First-principles data

1. Ge$_5$N$_8$Si (R$\bar{3}$m), uniaxial strain ε = -2.4% along [1$\bar{1}$00]: r2SCAN meta-GGA mean atomic volume 9.5 Å^3/atom
2. C$_5$Hf$_3$Nb$_2$ (R$\bar{3}$m): MACE-MPA-0 (machine-learned potential) min. optical phonon freq. at Γ (imag. as negative) 89.11 cm^-1
3. KHAs2O6 (P21/c), +2.4% biaxial strain in the (100) plane: HSE06@PBE computed smallest valence-to-conduction band gap at the same k-point 4.466 eV
4. NdZnSbO (P4/nmm), +1.5% biaxial strain in the (001) plane, other dimensions held: MACE-MPA-0 (machine-learned potential) strain energy E$_s$ 5.218 meV atom⁻¹, mean biaxial stress (tension positive) 2.513 GPa
5. Si$_4$SrZn$_4$Zr (P4mm): GGA-PBE ρ 5.104 g/cc, mean nearest-neighbor separation 2.579 Å, cell length a 4.138 Å, cell length c 10.50 Å, Zn-site bond distance averaged over the first neighbor shell 2.501 Å
6. SiTiV (R3m): PET-OMat-S (machine-learned potential) formation energy -0.09 eV atom⁻¹
7. hafnium titanate (HfTiO$_4$) (P$\bar{4}$m2), with the lattice vectors of HfZrO$_4$: GW (G₀W₀@LDA) computed E$_{gap}$ 3.54 eV [experimental value: HfTiO4 (orthorhombic, Pbcn): optical gap 3.42 eV (film, as deposited, indirect allowed transition, XPS Hf:Ti 0.48:0.52, optical absorption)]
8. In4NPAs2 (Pm), Pm order with 46% unlike pairs: GGA-PBE mean atomic volume 25.0 Å^3/atom
9. silver telluride (Ag$_2$Te) (Cmce): PET-OMAD-S (machine-learned potential) G$_H$ 8.28 GPa, Young's modulus (Voigt–Reuss–Hill average) 23.79 GPa, relative energy vs. the P21/c polymorph 70.63 meV atom⁻¹, Poisson's ratio (Voigt–Reuss–Hill average) 0.437, longitudinal acoustic velocity (polycrystalline average) 2.991 km/s, transverse acoustic velocity v$_T$ in polycrystalline form 0.997 km/s
10. La$_2$MoN$_2$O$_2$ (P$\bar{6}$m2): GGA-PBE mean atomic volume 15.4 Å^3/atom
11. InO$_3$Sc (Cm), with the lattice vectors of InGaO$_3$: GGA-PBEsol harmonic average of the effective mass of holes over crystal directions 1.691 m_0
12. Ag (Fm-3m): r2SCAN meta-GGA c$_{44}$ 46.95 GPa, Poisson's ratio (Voigt–Reuss–Hill average) 0.365, longitudinal acoustic velocity (polycrystalline average) 3.754 km/s, transverse acoustic velocity v$_T$ in polycrystalline form 1.728 km/s, Debye temperature from elastic constants 224.1 K [experimental value: C44 46.12 GPa (300 K, adiabatic), Poisson's ratio 0.367 (fcc), longitudinal speed of sound 3.65 km/s (polycrystal, 295 K), transverse speed of sound 1610 m/s (298 K), Debye temperature 215 K (fcc, 298 K)]
13. θ-TaN (P-6m2): GGA-PBE (remark: doubtful: it includes the strain energy of another functional's geometry) formation energy -1.12 eV atom⁻¹ [experimental value: TaN (phase not stated): formation enthalpy -58.2 kcal/mol (298 K)]
14. AlGaO$_3$ (Pm$\bar{3}$m): r2SCAN meta-GGA Poisson's ratio (Voigt–Reuss–Hill average) 0.324, longitudinal acoustic velocity (polycrystalline average) 7.595 km/s, transverse acoustic velocity v$_T$ in polycrystalline form 3.875 km/s, Debye temperature from elastic constants 610.2 K
15. PdNiGe2 (Pmn21): MACE-MPA-0 (machine-learned potential) compression modulus 119 GPa
16. thallium iodide (TlI), nanosheet, in-plane strain: +2%, biaxial: WC electron effective mass m* 0.30 m_0
17. MoNbS$_2$Se$_2$ (P3m1): vdW-DF-C09 (remark: doubtful: it includes the strain energy of another functional's geometry) formation energy -1.01 eV atom⁻¹
18. ZrHf3N4 (R-3m): GGA-PBE ρ 12.03 g/cc, mean nearest-neighbor separation 2.261 Å, cell length a 3.216 Å, cell length c 31.57 Å, mean distance d$_{avg}$ of the 6 nearest atoms from the Hf site 2.263 Å
19. cubic germanium telluride: GGA-PBEsol mean atomic volume 25.7 Å^3/atom [experimental value: volume 26.81 Å³/atom (diffraction)]
20. CdN$_2$Si (P$\bar{6}$m2): GGA-PBE density of states within about 0.2 eV of the Fermi energy 0.463 states/eV per atom, ⟨v$_F$⟩ 3.908 10⁵ m/s
21. Al$_4$CuRh (P4/mmm): DFT-LDA density of states within about 0.2 eV of the Fermi energy 0.472 states/eV per atom
22. Mo$_2$SSe$_3$ (P3m1): PBE+D3(BJ) cell length a 3.242 Å, cell length c 25.09 Å, ρ 6.702 g/cc, mean nearest-neighbor separation 2.485 Å, min. Se–1NN distance 2.518 Å, d$_{max}$ from Se to its first coordination shell 2.528 Å
23. TaZrTi2Si4 (Pm): GGA-PBEsol density of states within about 0.2 eV of the Fermi energy 0.449 states/eV per atom
24. cubic aluminum phosphide, uniaxial strain ε = -1.5% along [110]: HSEsol computed smallest valence-to-conduction band gap at the same k-point 4.071 eV [experimental value: unstrained AlP (zincblende, F-43m): smallest direct gap 3.63 eV (at zone centre, extrapolated to 0 K)]